Simulation summary

| Formula | Space group | Case | Functional | Remark | Result | observed |
|---|---|---|---|---|---|---|
| KSnPBr2 | P-6m2 | - | GGA-PBEsol | without LO-TO splitting | highest zone-center phonon frequency 337 cm-1 | - |
| Al1 As1 Ga1 Sb1 | R3m, no. 160 | under +4.5% shear between [1-100] and [11-20] | GGA-PBEsol | without LO-TO splitting | highest zone-center phonon frequency 329 cm-1 | - |
| zirconium(IV) chloride | P2/c, no. 13 | external pressure of 1.5 GPa | GLLB-SC | doubtful | hole mass (harmonic mean over directions) 1.579 m_e | - |
| BeMnSeS | Pmm2 | - | GGA-PBEsol | not the ground state | density 3.837 g/cm³; mean distance to the nearest neighbour 2.232 Å; lattice constant a 3.652 Å; lattice constant b 3.752 Å; lattice constant c 5.525 Å; mean distance from the Mn site to its 4 nearest neighbours 2.432 Å | - |
| SnSbF | P-6m2 | - | GGA-PBEsol | - | volume 20.0 Å³/atom | - |
| rutile titania | - | ε_biax = -0.5% in the (001) plane | r2SCAN+D3(BJ) | - | static dielectric constant 261.2 | unstrained TiO2 (rutile, P42/mnm): static permittivity 114 |
| Sr3Hf2ZrO9 | P4/mmm | +3% biaxial strain in the (001) plane | HSE06@PBE | - | theoretical band gap 5.15 eV | - |
| Cu1 S3 Ta1 | Pnma, no. 62 | -2.25% [001] uniaxial strain | GGA-PBE | - | theoretical smallest direct gap 0.386 eV | unstrained Cu1 S3 Ta1 (Pnma): band gap 1.24 eV (photoluminescence) |
| ordered GaSe0.75S0.25 | P3m1, no. 156 | ε_biax = +2% in the (0001) plane | HSE06@PBE | - | theoretical smallest direct gap 1.125 eV | - |
| Br4 Mo1 N2 Si1 | Amm2, no. 38 | - | GLLB-SC | - | hole mass (harmonic mean over directions) 1.159 m_e | - |
| Ta2Si | I4/mcm | - | r²SCAN | without LO-TO splitting | highest zone-center phonon frequency 437 cm-1 | - |
| Cr1 N2 Ta1 | P4/mmm, no. 123 | ↑↓↑↓ spin stacking of (110) planes | WC | - | density of states within about 0.4 eV of the Fermi level 0.454 states/eV per atom; largest spin moment on one atom 2.463 μB | - |
| ordered Al0.5In0.5N | R-3m, no. 166 | - | GGA-PBE | - | theoretical smallest direct gap 2.115 eV | Al0.5In0.5N (alloy, wurtzite, P63mc): optical gap 2.56 eV (film, sputtered on sapphire, degenerate n-type 10^20-10^21 cm-3, Burstein-Moss shifted) |
| CaBi2SnO6 | R-3 | -1.5% biaxial strain in the (0001) plane | GGA-PBE | doubtful | hole mass (harmonic mean over directions) 4.944 m_e | - |
| Mg4ZnCdO6 | Pm | +0.5% biaxial strain in the (001) plane | GGA-PBEsol | - | theoretical band gap 2.38 eV | - |
| FeSi-type ruthenium monosilicide | P2_13, no. 198 | - | r²SCAN | - | density 8.219 g/cm³; mean distance to the nearest neighbour 2.380 Å; lattice constant a 4.708 Å; mean distance from the Ru site to its 7 nearest neighbours 2.530 Å | density 8.25 g/cm³ (FeSi type), a = 4.7 Å (cubic, T^4) |